Computed values

Within HSE06, Al3B2As5 (R3m) is found to have a theoretical widest DOS gap near the Fermi level E_F of 1.216 eV and a theoretical energy separation between the highest filled and lowest empty states of 1.216 eV.
A neutral Zr vacancy in CsCuZrSe3 (Cmcm) (36-atom cell) was studied in HSE06 (remark: doubtful: the moment doesn't fit the electron count, so bands are partly filled on this k-mesh), where its theoretical widest DOS gap near the Fermi level E_F equals 0.699 eV, its theoretical energy separation between the highest filled and lowest empty states equals 0.000 eV, its total spin magnetic moment of the cell equals 3.008 Bohr magnetons and its max. atomic spin moment m_s equals 0.238 Bohr magnetons.
Within r2SCAN0+SOC, Ga4AlP3As2 (Cm) is found to have a theoretical widest DOS gap near the Fermi level E_F of 2.858 eV and a theoretical energy separation between the highest filled and lowest empty states of 2.858 eV.
Within PBEsol+D3(BJ), P incorporated on the Se sublattice in Hg3Se2Cl2 (I2_13) (sublattice concentration 1/8) is found to have a theoretical widest DOS gap near the Fermi level E_F of 0.778 eV and a theoretical energy separation between the highest filled and lowest empty states of 0.447 eV. In experiments on undoped Hg3Se2Cl2 (I213), the band gap is 3.2 eV (diffuse reflectance).
Within LC-ωPBE, a neutral Mn vacancy (9-fold site) in Ca2Mn2O2SSe (P1) (32-atom cell) (remark: doubtful) is found to have a theoretical widest DOS gap near the Fermi level E_F of 6.117 eV.
Te incorporated on the P sublattice in Be2Sn2PAs3 (C2) (sublattice concentration 1/6) was studied in r2SCAN, where its theoretical widest DOS gap near the Fermi level E_F equals 0.920 eV and its theoretical energy separation between the highest filled and lowest empty states equals 0.000 eV.
Within HSE06, Ag incorporated on the Zr sublattice in zirconium oxide (Pca2_1) (sublattice concentration 1/8) is found to have a theoretical widest DOS gap near the Fermi level E_F of 2.775 eV, a theoretical energy separation between the highest filled and lowest empty states of 2.267 eV, a total spin magnetic moment of the cell of 1 Bohr magnetons and a max. atomic spin moment m_s of 0.496 Bohr magnetons. Experimentally, undoped ZrO2 (phase not stated) has a band gap of 5.8 eV.
magnesium silver fluoride (Mg2AgF5) (Cmcm) was studied in HSE06, where its theoretical widest DOS gap near the Fermi level E_F equals 4.329 eV and its theoretical energy separation between the highest filled and lowest empty states equals 4.329 eV.
In incorporated on the Ti sublattice in baddeleyite-type titania (sublattice concentration 1/8) was studied in HSE06, where its theoretical widest DOS gap near the Fermi level E_F equals 3.567 eV and its theoretical energy separation between the highest filled and lowest empty states equals 0.000 eV. In the lab, undoped TiO2 (phase not stated) shows a band gap of 3.2 eV (bulk).
Within PBEsol, S substituting for O in CaWO4 (C2/c) (1 in 16) is found to have a theoretical widest DOS gap near the Fermi level E_F of 2.758 eV and a theoretical energy separation between the highest filled and lowest empty states of 2.758 eV.
Within HSE03, BaSb2Al2O7 (R32) is found to have a theoretical widest DOS gap near the Fermi level E_F of 4.205 eV and a theoretical energy separation between the highest filled and lowest empty states of 4.205 eV.
A neutral F vacancy in AsOF (Pna21) (24-atom cell) was studied in GW (G0W0@r2SCAN) (remark: doubtful), where its theoretical widest DOS gap near the Fermi level E_F equals 3.714 eV.
Ta incorporated on the Sb sublattice (5-fold site) in orthorhombic antimony(III) sulfide (sublattice concentration 1/16) was studied in mBEEF (remark: doubtful: the moment doesn't fit the electron count, so bands are partly filled on this k-mesh), where its theoretical widest DOS gap near the Fermi level E_F equals 0.993 eV and its theoretical energy separation between the highest filled and lowest empty states equals 0.000 eV. In experiments on undoped Sb2S3 (antimonite, Pnma), the band gap is 1.7 eV.
Within HSE06, the neutral Au self-interstitial in manganese gold oxide (MnAuO3) (P2_1/m) (supercell of 30 atoms) (remark: not the ground state) is found to have a theoretical widest DOS gap near the Fermi level E_F of 1.346 eV, a theoretical energy separation between the highest filled and lowest empty states of 1.346 eV, a total spin magnetic moment of the cell of 25 Bohr magnetons and a max. atomic spin moment m_s of 4.153 Bohr magnetons.
Co incorporated on the Al sublattice (site 3 of 3) in aluminum tetraoxycarbide (Cmc2_1) (sublattice concentration 1/16) was studied in LDA (remark: doubtful), where its theoretical widest DOS gap near the Fermi level E_F equals 1.365 eV.
Within PBE0, a neutral P-on-As antisite defect (next to 4 Ga) in InGa3P2As2 (P3m1) (supercell of 32 atoms) is found to have a theoretical widest DOS gap near the Fermi level E_F of 2.089 eV and a theoretical energy separation between the highest filled and lowest empty states of 2.089 eV.